SrAsH [R3m], (0001) biaxial strain, ε = +1.5%; HSE06 hybrid DFT; average electron effective mass: 0.38 m0
B2 NiAl [Pm-3m]; GGA-PBEsol; elastic tensor component C44: 128.6 GPa; Hill-averaged Poisson ratio: 0.305; aggregate compressional wave velocity VP: 6.755 km/s; polycrystalline transverse sound velocity: 3.580 km/s; θD from elastic constants: 524.2 K; vs experimental value: C44 112 GPa (B2, single crystal, 298 K), Poisson's ratio 0.307